When Th2NF5 (space group I41/amd) is calculated with HSE06, the theoretical bandgap is 5.01 eV.

When RbAuCO3 (space group Cmmm) is calculated with HSE06+D3, the volume per atom is 15.9 A^3/atom.

We ran r2SCAN on metamunirite (NaVO3) and found that its volumetric mass density is 2.79 g cm⁻³ and its cohesive energy is 5.33 eV per atom. Experimentally, NaVO3 (Pnma) has a density of 2.92 g/cm³ (β, metamunirite, calculated from unit cell, X-ray).

We ran r2SCAN+rVV10 on NaEu2BiO6 (space group R3) and found that its E_f is -2.22 eV per atom.

We ran r2SCAN+U on K2MnCrO4 (space group I-4) and found that its maximum on-site magnetic moment is 3.95 μB, its Js is 0.28 T and its energy of the lowest non-ferromagnetic order relative to the ferromagnetic state is -31 meV per magnetic atom.

When Ca(O2)2 (space group I4/mmm) is calculated with r2SCAN, the maximum on-site magnetic moment is 0.34 μB, the Js is 0.36 T, the unsigned degree of spin polarisation at EF is 100 % and the energy of the lowest non-ferromagnetic order relative to the ferromagnetic state is 7 meV per magnetic atom.

When Fe5CoP3 (space group Amm2) is calculated with r2SCAN, the volumetric mass density is 7.32 g cm⁻³, the decomposition energy ΔEd (compound minus competing phases) is 46 meV atom⁻¹, the cohesive energy is 4.56 eV per atom and the total DOS at the Fermi energy is 0.26 per eV per atom.

When KVO2 (space group I-42d) is calculated with PBE, the volumetric mass density is 3.15 g cm⁻³, the cohesive energy is 5.07 eV per atom and the total DOS at the Fermi energy is 0.23 per eV per atom.

When La9Ni2As8 (space group R-3m) is calculated with r2SCAN, the volume per atom is 28.0 A^3/atom.

When BaCrP (space group P4/nmm) is calculated with r2SCAN+rVV10, the volume per atom is 27.9 A^3/atom.

When Ni3B2 (space group Fm-3m) is calculated with r2SCAN, the E_f is -0.22 eV per atom.

We ran HSE06 on FePS3 (space group C2/m) and found that its theoretical Eg (direct) is 2.91 eV.

When KBi2FeO6 (space group R3) is calculated with r2SCAN, the magnetic moment per atom is 0.00 Bohr magnetons per atom.

We ran r2SCAN+rVV10 on TaSe2Cl2 (space group C2/m) and found that its volume per atom is 23.2 A^3/atom.

When BaTeF6 (space group R-3m) is calculated with r2SCAN, the E_f is -2.92 eV per atom.

We ran HSE06 on Li2CO3 (space group C2) and found that its theoretical bandgap is 7.10 eV. In the lab, Li2CO3 (C2/c) shows an optical gap of 7.5 eV (roughly, between 7.1 and 7.6 eV by the onset's assumed shape, at 295 K, by reflection electron energy loss spectroscopy).

We ran r2SCAN on RbMn4AsSe3 (space group Amm2) and found that its E_f is -0.92 eV per atom.

We ran Slack's formula on r2SCAN+rVV10's elastic constants on Cs2PbSnI6 (space group Fm-3m) and found that its Slack-model lattice thermal conductivity κL at room temperature is 0.7 W/m-K.

We ran r2SCAN on Au2InBi2 (space group P63/mmc) (spin polarisation off) and found that its theoretical bandgap is 0.00 eV.

When Hf7O8N4 (space group P1) (compare: mixture) is calculated with PBE, the bandgap (GGA-PBE) is 3.30 eV.

We ran HSE06 on Sr2SeI2 (space group P-3m1) and found that its theoretical Eg (direct) is 4.39 eV.

We ran r2SCAN on Gd7Pt6Bi7 (space group R3) and found that its maximum on-site magnetic moment is 7.06 μB, its Js is 0.15 T, its unsigned degree of spin polarisation at EF is 15 % and its energy of the lowest non-ferromagnetic order relative to the ferromagnetic state is -7 meV per magnetic atom.

We ran r2SCAN+rVV10 on K2NiHgH6 (space group Fm-3m) and found that its E_f is -0.22 eV per atom.

When MnTi2O4 (space group Cmcm) is calculated with r2SCAN+U, the volume per atom is 10.4 A^3/atom.